Simulation summary

crystal  symmetry  system  functional  remark  calculated smallest direct gap [eV]  observed
Sn3GeO8  Cmmm, orthorhombic  uniaxial [010] strain of +2%  HSE06@PBE  -  2.578  -
InPO3  R3m, rhombohedral  -  HSE06@PBE  -  2.134  -
Hf2ZrO6  I4/mmm, tetragonal  8 GPa  DFT-PBEsol  -  3.698  -
WZ AlAs  -  -  HSE06@PBE  -  2.385  AlAs (zinc blende, F-43m): smallest direct gap = 2.9 eV (photoresponse of surface barrier contact)
Ta2O5  I4/mmm, tetragonal  -  DFT-PBE  -  1.728  Ta2O5 (Amm2): band gap = 4.0 eV (powder, diffuse reflectance)
cubic perovskite PbTiO3  -  relaxed from Pmmm  PBE+U  -  1.996  -
wurtzite GaN  P63mc  -  PBE+D3  -  1.731  band gap = 3.5 eV (wurtzite, 300 K)
TiO2  Fm-3m, cubic  fixed HfO2 cell  DFT-HSE06  -  2.934  unstrained TiO2 (anatase, I41/amd): smallest direct gap = 3.5 eV
TaNbV2O10  P4, tetragonal  +2.4% strain along [001], no Poisson relaxation  DFT-PBEsol  -  1.759  -
MgZnO2  P3m1  +1% biaxial strain in the (0001) plane  WC  -  1.707  MgZnO2 (alloy, P63mc): band gap = 4.5 eV (film)
Cs2Sn2Cl3Br3  P-4m2  -  DFT-HSE06  -  1.490  CsSnCl1.5Br1.5 (alloy, Pm-3m): band gap = 2.26 eV (diffuse reflectance)
SrAl6ZrO12  C2, monoclinic  (100) plane strained biaxially by -3%  DFT-PBE  -  3.676  -
CuAu-ordered InGaSb2  -  strained +1.8% in shear between [110] and [001]  DFT-r2SCAN  doubtful: the gap is so narrow that the bands may be crossed or inverted  0.057  unstrained Ga0.5In0.5Sb (alloy, F-43m): band gap = 0.43 eV
HfO2  P4_2/mnm, tetragonal  fixed TiO2 cell  PBEsol+U  -  4.110  unstrained HfO2 (phase not stated): smallest direct gap = 5.9 eV
GeSiN2O  P2_1, monoclinic  (100) plane strained biaxially by -1%  PBE0@PBE  -  6.062  -
CsRbHfF6  P3m1, trigonal  uniaxial [11-20] strain of +2%  HSE06@PBE  -  9.173  -